First-principles data

PET-MAD-S 1.6 (machine-learned potential) run on MoZrN2 in Pnnm (remark: without LO-TO splitting) finished: highest optical phonon frequency at Γ = 582 cm^-1
DFT-LDA run on TaRe in Cmmm, +0.5% uniaxial strain along [010] (remark: without LO-TO splitting) finished: highest optical phonon frequency at Γ = 211 cm^-1
GGA-PBEsol run on GeSi5N8 in Pm (remark: without LO-TO splitting) finished: highest optical phonon frequency at Γ = 1032 cm^-1
GGA-PBEsol run on GaAl2Sb3 in I-4m2, +0.5% uniaxial strain along [001] (remark: without LO-TO splitting) finished: highest optical phonon frequency at Γ = 334 cm^-1
MEAM (force field) run on TiAl (titanium monoaluminide) in P-6m2 (remark: without LO-TO splitting) finished: highest optical phonon frequency at Γ = 434 cm^-1
CHGNet 0.3.0 (machine-learned potential) run on Sr2GaVO6 in Fm-3m (remark: without LO-TO splitting) finished: highest optical phonon frequency at Γ = 839 cm^-1
PET-OMAD-S+D3(BJ) (machine-learned potential) run on Sn3GeSi2N8 in Pm (remark: without LO-TO splitting) finished: highest optical phonon frequency at Γ = 964 cm^-1
r2SCAN meta-GGA run on In2PSb in P-4m2 (remark: without LO-TO splitting) finished: highest optical phonon frequency at Γ = 279 cm^-1
MACE-MPA-0+D3(BJ) (machine-learned potential) run on Ga4Al2P3Sb3 in Pmm2 (remark: without LO-TO splitting) finished: highest optical phonon frequency at Γ = 407 cm^-1
SevenNet-0 (machine-learned potential) run on CrBi2SnO6 in R3 (remark: without LO-TO splitting) finished: highest optical phonon frequency at Γ = 487 cm^-1
PET-MAD-S 1.6 (machine-learned potential) run on Cd3SeTe2 in P3m1, at 1.5 GPa (remark: without LO-TO splitting) finished: highest optical phonon frequency at Γ = 185 cm^-1
MEAM (force field) run on cubic aluminium nitride in F-43m, +1% biaxial strain in the (111) plane (remark: without LO-TO splitting) finished: highest optical phonon frequency at Γ = 789 cm^-1 [lab value: AlN (F-43m): highest zone-centre phonon = 646 cm⁻¹ (film, infrared spectroscopic ellipsometry)]
GGA-PBEsol run on Cu2SeTe in P-6m2, +0.8% uniaxial strain along [0001] (remark: without LO-TO splitting) finished: highest optical phonon frequency at Γ = 185 cm^-1
r2SCAN meta-GGA run on HfCo2 in Fd-3m, at 9 GPa (remark: without LO-TO splitting) finished: highest optical phonon frequency at Γ = 355 cm^-1
PBE+D3(BJ) run on LiAsO3 in R3m (remark: without LO-TO splitting) finished: highest optical phonon frequency at Γ = 910 cm^-1
PET-OMat-S (machine-learned potential) run on Ru7Pt in P4/mmm (remark: without LO-TO splitting) finished: highest optical phonon frequency at Γ = 192 cm^-1
PET-MAD-S 1.6 (machine-learned potential) run on rock salt scandium(III) nitride in Fm-3m (remark: without LO-TO splitting) finished: highest optical phonon frequency at Γ = 364 cm^-1 [lab value: ScN (Fm-3m): highest zone-centre phonon = 340.7 cm⁻¹ (film, spectroscopic ellipsometry)]
revPBE+D3(BJ) run on hcp Cd in P63/mmc (remark: without LO-TO splitting) finished: highest optical phonon frequency at Γ = 116 cm^-1
PET-OMat-S (machine-learned potential) run on PdAuGe2 in Pmn21 (remark: without LO-TO splitting) finished: highest optical phonon frequency at Γ = 196 cm^-1
GGA-PBEsol run on ZnO in F-43m, +3% biaxial strain in the (111) plane (remark: without LO-TO splitting) finished: highest optical phonon frequency at Γ = 363 cm^-1 [lab value: ZnO (P63mc): highest zone-centre phonon = 552 cm⁻¹ (the silent B1 mode, at 10 K, by inelastic neutron scattering, on a single crystal)]
GGA-PBEsol run on C (carbon), two-dimensional crystal (remark: without LO-TO splitting) finished: highest optical phonon frequency at Γ = 1589 cm^-1
r2SCAN meta-GGA run on rock-salt AgCl in Fm-3m (remark: without LO-TO splitting) finished: highest optical phonon frequency at Γ = 116 cm^-1 [lab value: highest zone-centre phonon = 105 cm⁻¹ (290 K, far-infrared reflection)]
EDIP (force field) run on hexagonal diamond elemental silicon, +4.5% biaxial strain in the (0001) plane, other dimensions held (remark: without LO-TO splitting) finished: highest optical phonon frequency at Γ = 627 cm^-1 [lab value: unstrained Si (4-layer polytype, P63/mmc): highest zone-centre phonon = 516 cm⁻¹ (powder, Raman at room temperature)]
rigid-ion Morse (force field) run on ZnSiO3 (zinc metasilicate) in Cm (remark: doubtful: it relaxed to a cell whose proportions differ from the given one's by over 8%; without LO-TO splitting) finished: highest optical phonon frequency at Γ = 961 cm^-1